DFT results

Compound & Space group & Theory & Result & experiment \\
\hline
Cs2LiSb & Cmcm & r2SCAN+rVV10 & bulk modulus K 14 GPa & - \\
B2 nickel monoaluminide & - & revTPSS & volume 11.7 Å^3/atom & volume 11.96 Å³/atom (diffraction) \\
CaAl2Se2S2 & No. 40 & r²SCAN & bulk modulus K 43 GPa & - \\
Cd4ZnO5 & R3m & HSE06 & magnetic moment per atom 0.00 μB per atom & - \\
Cs2LiAlF6 & No. 164 & r²SCAN & D_calc 4.16 g/cm^3; formation energy ΔE_cp relative to the most competing phases -15 meV per atom; cohesive energy per atom 4.64 eV per atom & - \\
Al2VTe4 & No. 164 & r2SCAN+rVV10 & maximum magnetic moment on an individual atom 2.56 μ_B; magnetization 0.00 T; energy of the lowest non-ferromagnetic order relative to the ferromagnetic state -6 meV per magnetic atom & - \\
NaCl-type sodium bromide & - & r²SCAN & bulk modulus K 22 GPa & bulk modulus 19.9 GPa (NaCl structure, 298 K, adiabatic) \\
Sr5Si2N6 & No. 15 & HSE06 & calculated energy gap 2.48 eV & - \\
Sc2Rh3Au3(112) slab & No. 47 & r²SCAN & surface energy 1.66 J/m^2 & - \\
Bi4MnFe3O12(11-1) slab & No. 1 & r²SCAN & surface energy 0.71 J/m^2 & - \\
Er6Cu16Al7 & Fm-3m & r²SCAN & volume 15.5 Å^3/atom & - \\
Dy2NiMnO6 double perovskite & - & r2SCAN+U & bulk modulus K 198 GPa & - \\
Fe4Ni5 & No. 139 & r²SCAN & formation energy from the elements -0.08 eV per atom & - \\
Ti3ZnN & Cmcm & PBEsol+DMFT at 600 K with a fixed double counting & percentage of magnetic-ion-derived states at the poorer edge of the DMFT gap E_g, reported as 0 if E_g is zero or set by a wide band 0.00 % & - \\
CuInSnS4 & No. 74 & r2SCAN+rVV10 & magnetic moment per atom 0.00 μB per atom & - \\
YInTe2 & No. 166 & r2SCAN+rVV10 & volume 33.2 Å^3/atom & - \\
Hg2Cd3SeS4(100) slab & No. 44 & r²SCAN & surface energy 0.35 J/m^2 & - \\
Cd3In2Se6 & No. 146 & HSE06 & calculated direct gap E_g^dir 1.68 eV; calculated band gap in the presence of spin-orbit coupling 1.55 eV & - \\
MnP4O11(10-1) slab & No. 14 & r2SCAN+U & surface energy 0.62 J/m^2 & - \\
wurtz-stannite Ag2CdSiS4 & - & GW (G0W0 from r2SCAN) & calculated energy gap 2.38 eV & band gap 2.56 eV (powder, diffuse reflectance) \\
ZnAlON(010) slab & No. 31 & r²SCAN & surface energy 1.75 J/m^2 & - \\
MoSi2-type OsAl2 & - & r²SCAN & formation energy from the elements -0.64 eV per atom & - \\
AgCdAlTe3 & No. 8 & r2SCAN+rVV10 & calculated energy gap 0.92 eV & - \\
Mg5TeSe4 & No. 119 & diffusion Monte Carlo on cohesion (with LDA's fixed nodes, against r2SCAN+rVV10) & DMC correction to E_coh -0.14 eV per atom & - \\